| Formula | Symmetry | Case | Method | Remark | Result | measured |
|---|---|---|---|---|---|---|
| TeO2 | P4_2/mbc | - | rVV10 | - | average volume per atom 16.6 Å3/atom | TeO2 (P41212): volume 14.70 Å³/atom (diffraction) |
| Mg2AgGaTe4 | I-42m | +4.5% [001] uniaxial strain | r²SCAN | - | average volume per atom 32.6 Å3/atom | - |
| AgSnGaF6 | P3 | (0001) biaxial strain, ε = -1.5% | GGA-PBEsol | - | elastic strain energy 1.817 meV atom⁻¹; mean biaxial stress (tension positive) -1.417 GPa | - |
| CsNaZn2P2 | P4mm | - | LDA | - | average volume per atom 22.6 Å3/atom | - |
| LaCaAuAg | F-43m | - | WC | - | electronic DOS in a window of about ±0.2 eV centered on the Fermi energy 0.760 states/eV per atom; avg. Fermi velocity vF 4.413 10⁵ m/s | - |
| MgPb3Sn2Te6 | C2/m | at 8 GPa | HISS | - | computed direct gap Eg,dir 0.683 eV | - |
| Sc2MnAgC | P4/mmm | - | PBEsol+DMFT | - | maximum dynamically screened moment of a d shell in the paramagnetic state 2.506 μ_B; largest instantaneous d-electron local moment 2.945 μ_B | - |
| VPdNi2Ge2 | P4mm | - | r²SCAN | - | average volume per atom 13.3 Å3/atom | - |
| L12 ZrRh3 | - | biaxially strained by +3.6% in the (111) plane, cell otherwise fixed | r²SCAN | without LO-TO splitting | highest optical phonon frequency at Γ 183 cm-1 | - |
| ScSiSe3 | R-3 | - | rVV10 | - | incompressibility 33 GPa | - |
| TiPt6Pd | P4/mmm | (001) biaxial strain, ε = -2% | LAK | - | electronic DOS in a window of about ±0.2 eV centered on the Fermi energy 0.821 states/eV per atom | - |
| NaAuGeSe2 | P2/c | - | GGA-PBEsol | without LO-TO splitting | highest optical phonon frequency at Γ 244 cm-1 | - |
| Sr2Au | P-3m1 | - | HSE06 | - | electronic DOS in a window of about ±0.4 eV centered on the Fermi energy 0.644 states/eV per atom; maximum phonon frequency at Γ (simulation cell) 107.0 cm-1 | - |
| La2Pd3 | Immm | - | r²SCAN | - | E_f -0.82 eV/atom | - |
| InBAl3Sb5 | Imm2 | - | r²SCANh | - | computed direct gap Eg,dir 0.629 eV | - |
| LaIrP | I4_1md | - | GGA-PBEsol | - | average volume per atom 20.1 Å3/atom | - |
| Ag2ZnSnS4 | I-42m | +0.5% biaxial strain in the (110) plane | LDA | - | average volume per atom 21.5 Å3/atom | - |
| Nb2TiMo | Cmm2 | - | optB88-vdW | - | average volume per atom 17.0 Å3/atom | - |
| β-Co2As2O7 | C2/m | at 5 GPa | r²SCAN | - | softest optical mode frequency at q = 0 (negative if unstable) -283.2 cm-1 | - |
| wurtzite ZnS | P6_3mc | applied [1-100]–[0001] shear of +4.5% | LDA | - | elastic strain energy 3.601 meV atom⁻¹; shearing stress 1.368 GPa | - |
| Li2GeMoN4 | I-4 | - | r²SCAN | - | average volume per atom 11.8 Å3/atom | - |
| Li2ZrSe3 | C2/m | - | r²SCAN | - | mean Li–neighbor distance (6 nearest neighbors) 2.775 Å | - |
| Si2Se3S | Fmm2 | - | GGA-PBEsol | - | average volume per atom 19.6 Å3/atom | - |
| In2AlBN4 | I-4 | -1% [110] uniaxial strain | HSE06 | - | computed VBM–CBM gap 2.59 eV | - |
| VTiSiC3 | P3m1 | - | GGA-PBEsol | - | C33 363.8 GPa; C44 15.28 GPa; ν_VRH 0.384 | - |
| Ag4SiGeO6 | Cm | - | MACE-MPA-0 (machine-learned potential) | - | E_f -1.16 eV/atom | - |
| Xe | P6_3/mmc | under 3 GPa | HSE06+D3 | - | computed VBM–CBM gap 7.61 eV | Xe (solid): band gap 9.3 eV (solid, at zero pressure) |
| Rb4HCl2Br | P2/m | - | GGA-PBEsol | - | average volume per atom 34.9 Å3/atom | - |
| In2Al4AsSb5 | P3m1 | - | optB88-vdW | - | average volume per atom 31.3 Å3/atom | - |
| BeHgZnTe3 | Imm2 | - | LAK | doubtful: it includes the strain energy of another functional's geometry | E_f -0.28 eV/atom | - |
| CaH2S2 | P-3m1 | - | r²SCAN+D3(BJ) | - | cell parameter a 4.340 Å; unit cell dimension c 5.799 Å; density 1.865 g cm⁻³; average nearest-neighbour interatomic distance 1.640 Å | - |
| ScIn4N5 | I-4m2 | - | r²SCAN | - | cell parameter a 3.526 Å; unit cell dimension c 24.71 Å; density 6.208 g cm⁻³; average nearest-neighbour interatomic distance 2.145 Å | - |